hafnium aluminum boride Hf3Al2B4 (space group R32)
functional: hybrid DFT (HSE06)
remark: doubtful: the cell and its end members may not have kept one structure
E_mix (ref. HfB2 and HfAl2, both P6/mmm): 284.1 meV/atom

Fe3GaSi2 (space group P6/mmm), -0.8% biaxial strain in the (0001) plane
functional: AM05
electronic density of states near the Fermi level (within about 0.4 eV): 0.523 states/eV per atom
maximum local spin moment: 1.536 μB

Rb2VCl3F (space group Immm), +2.4% strain along [001], no Poisson relaxation
functional: mBEEF
remark: not the ground state
maximum local spin moment: 2.702 μB

Al4AsS3 (space group I4/mmm), +3.6% [001] uniaxial strain
functional: HSEsol
remark: without LO-TO splitting
highest phonon wavenumber at q = 0 (without LO–TO splitting): 318 1/cm

intermetallic Fe2RuIn3 (space group P4/mmm)
functional: DFT (r2SCAN)
net magnetization: 0.9 μ_B/atom

K2MgGeSe4 (space group I-42m)
functional: MS-B86bl
average volume per atom: 29 Å^3/atom

intermetallic RhAg4 (space group I4/m), -2.4% [001] uniaxial strain
functional: DFT (r2SCAN)
lowest zone-centre optic mode frequency (negative when imaginary): 106.1 1/cm

intermetallic Zr2TiNb6 (space group Fmmm), at 6 GPa
functional: hybrid DFT (HSE06)
electronic density of states near the Fermi level (within about 0.2 eV): 1.159 states/eV per atom

In4Sb3P (space group Cm), +1% [001] uniaxial strain
functional: SevenNet-l3i5 (machine-learned potential)
lowest zone-centre optic mode frequency (negative when imaginary): 32.45 1/cm

Sc3H2FBr3I3 (space group Cm)
functional: DFT-LDA
remark: doubtful
hole conductivity effective mass (directional harmonic mean): 0.906 mₑ

TaNbP2O10 (space group Amm2)
functional: DFT (r2SCAN)
formation energy: -2.5 eV/atom

intermetallic HfNbPd (space group P4/nmm), lattice fixed to that of HfNbAg
functional: DFT (r2SCAN)
mean nearest-neighbour (NN) spacing: 2.781 Å
⟨d_NN⟩ (Pd site, 14-fold coordination): 3.071 Å

potassium sodium sulfide KNaS (space group Pnma), lattice fixed to that of KCuS
functional: PET-OMAD-S (machine-learned potential)
lowest zone-centre optic mode frequency (negative when imaginary): -159.4 1/cm

HgSn2ZnTe4 (space group C2/m)
functional: DFT (r2SCAN)
remark: without LO-TO splitting
highest phonon wavenumber at q = 0 (without LO–TO splitting): 132 1/cm

intermetallic CaGa3Al (space group I4mm), at 8 GPa
functional: hybrid DFT (HSE06)
calculated band-gap energy: 0.0 eV

intermetallic CaMgGa2 (space group Fm-3m)
functional: MS0
average volume per atom: 21 Å^3/atom

calcium orthostannate (space group Pbam), (001) in-plane biaxial strain of +1.5%
functional: PET-MAD-S 1.6 (machine-learned potential)
average volume per atom: 13 Å^3/atom
experiment: unstrained Ca2SnO4 (Pbam): volume 13.02 Å³/atom (diffraction)

lanthanum yttrium sulfide LaYS2 (space group P4/mmm)
functional: HISS
lowest zone-centre optic mode frequency (negative when imaginary): 95.59 1/cm

strontium lanthanum copper antimonide SrLaCu2Sb2 (space group P-3m1)
functional: DFT (PBEsol)
B_0: 65 GPa

intermetallic AuNiSn (space group P4/nmm)
functional: DFT (PBEsol)
electronic density of states near the Fermi level (within about 0.2 eV): 0.609 states/eV per atom
Hill shear modulus: 25.68 GPa
Young's modulus (Voigt–Reuss–Hill average): 72.24 GPa
elastic stiffness c11: 157.9 GPa
elastic stiffness c12: 104.2 GPa
elastic stiffness c13: 106.8 GPa

palladium silver nitride PdAg3N (space group Pm-3m)
functional: hybrid DFT (HSE06)
B_0: 113 GPa

silver calcium gallium telluride AgCa2GaTe4 (space group I-42m)
functional: optB88-vdW
remark: doubtful: it includes the strain energy of another functional's geometry
formation energy: -0.8 eV/atom

barium strontium manganese oxide Ba2SrMn2O8 (space group R-3m), (0001) in-plane biaxial strain of +0.75%
functional: hybrid DFT (HSE06)
net magnetization: 0.3 μ_B/atom

magnesium gallium hafnium oxide MgGa2HfO6 (space group R3), -2.4% [11-20] uniaxial strain
functional: DFT (PBEsol)
static k value: 16

intermetallic Cs3KAu4 (space group Pm-3m)
functional: PBEsol+D3
hole conductivity effective mass (directional harmonic mean): 0.255 mₑ

intermetallic BaCdIn3 (space group I-4m2)
functional: hybrid DFT (HSE06)
remark: without LO-TO splitting
highest phonon wavenumber at q = 0 (without LO–TO splitting): 159 1/cm

HfPd2Al (space group P4/mmm)
functional: M06-SX
remark: doubtful: it includes the strain energy of another functional's geometry
relative energy vs. the Fm-3m polymorph: 110.8 meV/atom

potassium gold phosphide K5AuP2 (space group R-3m)
functional: MACE-MPA-0+D3(BJ) (machine-learned potential)
average volume per atom: 28 Å^3/atom
experiment: K5AuP2 (P63/mmc): volume 32.18 Å³/atom (diffraction)

intermetallic Mo3W (space group Pm-3n)
functional: BLYP
calculated band-gap energy: 0.0 eV

intermetallic ScAu4 (space group I4/m), +1.6% [110] uniaxial strain
functional: PET-OMat-S (machine-learned potential)
average volume per atom: 18 Å^3/atom

strontium platinum phosphide SrPt3P (space group I4mm)
functional: DFT (r2SCAN)
formation energy: -0.9 eV/atom

yttrium scandium indium nitride Y2ScInN4 (space group Cmmm), -1% [010] uniaxial strain
functional: DFT (r2SCAN)
average volume per atom: 13 Å^3/atom